DFT results

Within r2SCAN meta-GGA, Al8Fe3Mn (C222) is found to have a net moment of 0.08 μB/atom.
Within r²SCAN+U, Co2GeO6Sr (Cmcm) is found to have a calculated least direct gap of 3.39 eV.
Ba2Ta4Se3S5 (Pmc21) was studied in HSE06 with spin-orbit coupling, where its excess of the least direct gap over the band gap by HSE06 with spin-orbit coupling equals 0.04 eV and its narrowing of HSE06's band gap by spin-orbit coupling equals 0.02 eV.
FeLi2O12P4 (Pnma) (element: Li) was studied in HSE06 hybrid DFT, where its mean binding energy of the Li equals 4.77 eV, its mean voltage for removing all the Li equals 4.77 V, its swelling with the Li, against the emptied crystal equals 0.9 %, its energy above rivals with all the Li removed equals 96 meV per atom and its calculated band gap with all the Li removed equals 2.57 eV.
Within r2SCAN meta-GGA, the (111) surface of Ta6ReAu (Pm-3) is found to have a work function of 3.94 eV.
Sb2Te3 (Pnma) was studied in optB88-vdW, where its energy of formation equals -0.08 eV/atom. Experiment gives Sb2Te3 (rhombohedral, R-3m) a formation enthalpy of -56.5 kJ/mol, or -0.117 eV/atom (298 K).
Within r2SCAN meta-GGA, SiYb2 (Fm-3m) is found to have a volume of 28.0 Å³/atom.
CuMn2O6W (P1) was studied in r²SCAN+U+rVV10, where its bulk modulus equals 119 GPa.
Within r²SCAN with spin-orbit coupling in second variation, As4Mn4Tl3 (I4/mmm) is found to have an orbital moment of the most magnetic atom in r2SCAN of 0.018 μB.
TiVSb (P-3m1) was studied in r2SCAN meta-GGA, where its energy of formation equals -0.33 eV/atom.
Within r2SCAN meta-GGA, BaSiBi2 (P-1) is found to have a net moment of 0.00 μB/atom.
Se4TeTi2V (P-1) was studied in r²SCAN+rVV10, where its largest atomic moment equals 2.31 μB, its magnetisation equals 0.00 T, its size of the spin polarisation at Fermi level equals 9 % and its lead of parallel spins over the best other order equals -84 meV per magnetic atom.
Within r²SCAN+rVV10, As4MgNi5 (Amm2) is found to have an energy of formation of -0.28 eV/atom.
NbFe6Ga5 (Cmmm) was studied in BEEF-vdW, where its energy of formation equals -0.07 eV/atom.
Within r2SCAN meta-GGA, Fe2AlGe (Fm-3m) is found to have a magnetisation μ0M in r2SCAN of 0.00 T.
Within r2SCAN meta-GGA, a (22-1)-oriented surface of C2O6RbSc (C2/c) is found to have a surface energy of 0.44 J/m2.
Y8Si (P4/mmm) was studied in r2SCAN meta-GGA, where its net moment equals 0.00 μB/atom.
Te2V (P-3m1) was studied in r²SCAN with spin-orbit coupling, self-consistent, where its self-consistent anisotropy constant K in r2SCAN equals 0.37 MJ/m³ and its self-consistent anisotropy energy per magnetic atom in r2SCAN equals 0.179 meV.
Within r²SCAN+U, Mn5O8Zn3 (Pmc21) is found to have a gain of the lowest order found, collinear or not, over the try's own of 0.0 meV per magnetic atom, a gain of a non-collinear order with the crystal held of 0.0 meV per magnetic atom, a gain of a non-collinear order over the lowest collinear one of 0.0 meV per magnetic atom, a gain of a non-coplanar order over the lowest flat or collinear one of 0.0 meV per magnetic atom, a lead of the lowest order, collinear or not, over parallel spins of 105 meV per magnetic atom and a magnetisation with spins free to turn of 0.00 T.
Br4KTl (I41/a) was studied in G0W0 with the Bethe-Salpeter equation (from r²SCAN), where its calculated optical gap by G0W0 and the Bethe-Salpeter equation equals 3.04 eV, its energy of the lowest direct exciton by G0W0 and the Bethe-Salpeter equation equals 3.04 eV and its calculated binding energy of the exciton that the optical gap counts equals 0.78 eV.
Lu3O4 (C2/m) was studied in r²SCAN+rVV10, where its net moment equals 0.00 μB/atom.
AgGeLiO2 (Iba2) was studied in r2SCAN meta-GGA, where its volume equals 13.5 Å³/atom.
BiZn (Pbca) (spin-paired calculation) was studied in r²SCAN+rVV10, where its volume equals 26.4 Å³/atom. As measured, BiZn (P63mc) has a volume of 33.44 Å³/atom (diffraction).
Within PBEsol+DMFT at 600 K, paramagnetic, FeO4Os (P21212) (double counting: following, kelvin: 600) is found to have a paramagnet's gap by DMFT of 0.0 eV, a paramagnet's largest lasting local moment along one axis by DMFT of 4.57 μB and a largest instantaneous local moment along one axis by DMFT of 4.62 μB.